Q: What does G₀W₀@HSE06 give for Ag2HgSiSe4 in #121 (start: HSE06)?
A: The lowest direct HSE06+G0W0 bandgap is 1.26 eV and the minimum direct gap minus fundamental gap (G0W0 on HSE06) is 0.05 eV.

Q: What does G₀W₀@HSE06 give for stannite Cu2CdSiTe4 in I-42m (start: HSE06)?
A: The lowest direct HSE06+G0W0 bandgap is 1.35 eV and the minimum direct gap minus fundamental gap (G0W0 on HSE06) is 0.00 eV.

Q: What does G₀W₀@HSE06 give for YInTe2 in #166 (start: HSE06)?
A: The lowest direct HSE06+G0W0 bandgap is 1.61 eV and the minimum direct gap minus fundamental gap (G0W0 on HSE06) is 1.04 eV.

Q: What does G₀W₀@HSE06 give for ordered Mg0.2Hg0.8Te in #119 (start: HSE06)?
A: The lowest direct HSE06+G0W0 bandgap is 0.66 eV and the minimum direct gap minus fundamental gap (G0W0 on HSE06) is 0.00 eV.

Q: What does G₀W₀@HSE06 give for ScInSe2 in #166 (start: HSE06)?
A: The lowest direct HSE06+G0W0 bandgap is 1.95 eV and the minimum direct gap minus fundamental gap (G0W0 on HSE06) is 1.15 eV.

Q: What does G₀W₀@HSE06 give for AgTaP2O6(P2O7) in #19 (start: HSE06)?
A: The lowest direct HSE06+G0W0 bandgap is 5.41 eV and the minimum direct gap minus fundamental gap (G0W0 on HSE06) is 0.00 eV.

Task: estimate the G₀W₀@HSE06 result for RbScO2 in #166 (start: HSE06).
Answer: lowest direct HSE06+G0W0 bandgap 6.64 eV and minimum direct gap minus fundamental gap (G0W0 on HSE06) 0.41 eV

Task: estimate the G₀W₀@HSE06 result for AgCuCdSnTe4 in #82 (start: HSE06).
Answer: lowest direct HSE06+G0W0 bandgap 0.68 eV and minimum direct gap minus fundamental gap (G0W0 on HSE06) 0.00 eV

Q: What does G₀W₀@HSE06 give for Ag2HgSnTeSe3 in Cm (start: HSE06)?
A: The lowest direct HSE06+G0W0 bandgap is 0.32 eV and the minimum direct gap minus fundamental gap (G0W0 on HSE06) is 0.00 eV.

Task: estimate the G₀W₀@HSE06 result for tetradymite-type Sb2Te2Se (start: HSE06).
Answer: lowest direct HSE06+G0W0 bandgap 0.29 eV and minimum direct gap minus fundamental gap (G0W0 on HSE06) 0.00 eV
Experimentally, it has a band gap of 0.34 eV (296 K, optical transmission).

Q: What does G₀W₀@HSE06 give for luzonite-type In0.75Ga0.25As in #215 (start: HSE06)?
A: The lowest direct HSE06+G0W0 bandgap is 0.69 eV and the minimum direct gap minus fundamental gap (G0W0 on HSE06) is 0.00 eV.
When In0.75Ga0.25As (alloy, F-43m) is measured, the band gap is 0.57 eV (12 K, band-to-band photoluminescence peak).

Task: estimate the G₀W₀@HSE06 result for PbS2 in P42/nmc (start: HSE06).
Answer: lowest direct HSE06+G0W0 bandgap 0.84 eV and minimum direct gap minus fundamental gap (G0W0 on HSE06) 0.00 eV

Q: What does G₀W₀@HSE06 give for wurtzite-stannite copper cadmium germanium sulfide in #31 (start: HSE06)?
A: The lowest direct HSE06+G0W0 bandgap is 1.59 eV and the minimum direct gap minus fundamental gap (G0W0 on HSE06) is 0.00 eV.
As measured, it has a band gap of 2.05 eV (orthorhombic wurtzite-like, quoted from earlier experiment).

Task: estimate the G₀W₀@HSE06 result for Ga5P3Te3 in #25 (start: HSE06).
Answer: lowest direct HSE06+G0W0 bandgap 0.85 eV and minimum direct gap minus fundamental gap (G0W0 on HSE06) 0.13 eV

Task: estimate the G₀W₀@HSE06 result for arsenic triselenide in #166 (start: HSE06).
Answer: lowest direct HSE06+G0W0 bandgap 0.59 eV and minimum direct gap minus fundamental gap (G0W0 on HSE06) 0.00 eV
In experiments on As2Se3 (phase not stated), the smallest direct gap is 2.2 eV (single crystal, optical absorption and photoconduction).

Q: What does G₀W₀@HSE06 give for Cu2BeSiTe4 in #82 (start: HSE06)?
A: The lowest direct HSE06+G0W0 bandgap is 1.84 eV and the minimum direct gap minus fundamental gap (G0W0 on HSE06) is 0.33 eV.

Q: What does G₀W₀@HSE06 give for In4SnSe8 in R3m (start: HSE06)?
A: The lowest direct HSE06+G0W0 bandgap is 0.90 eV and the minimum direct gap minus fundamental gap (G0W0 on HSE06) is 0.12 eV.

Q: What does G₀W₀@HSE06 give for CuAu-ordered In0.5Ga0.5Sb in #115 (start: HSE06)?
A: The lowest direct HSE06+G0W0 bandgap is 0.47 eV and the minimum direct gap minus fundamental gap (G0W0 on HSE06) is 0.00 eV.
Experiment gives In0.5Ga0.5Sb (alloy, F-43m) a band gap of 0.43 eV.

Q: What does G₀W₀@HSE06 give for orthorhombic palladium diselenide (start: HSE06)?
A: The lowest direct HSE06+G0W0 bandgap is 1.37 eV and the minimum direct gap minus fundamental gap (G0W0 on HSE06) is 0.64 eV.

Q: What does G₀W₀@HSE06 give for PbSb2Te4 in #166 (start: HSE06)?
A: The lowest direct HSE06+G0W0 bandgap is 0.48 eV and the minimum direct gap minus fundamental gap (G0W0 on HSE06) is 0.00 eV.

Q: What does G₀W₀@HSE06 give for Cu2CrSe4 in #111 (start: HSE06)?
A: The lowest direct HSE06+G0W0 bandgap is 0.97 eV and the minimum direct gap minus fundamental gap (G0W0 on HSE06) is 0.13 eV.

Q: What does G₀W₀@HSE06 give for calcium gallate in #14 (start: HSE06)?
A: The lowest direct HSE06+G0W0 bandgap is 6.29 eV and the minimum direct gap minus fundamental gap (G0W0 on HSE06) is 0.00 eV.

Q: What does G₀W₀@HSE06 give for rutile SnO2 in P42/mnm (start: HSE06)?
A: The lowest direct HSE06+G0W0 bandgap is 3.92 eV and the minimum direct gap minus fundamental gap (G0W0 on HSE06) is 0.00 eV.
Measurements on it find a band gap of 3.5 eV (approximate).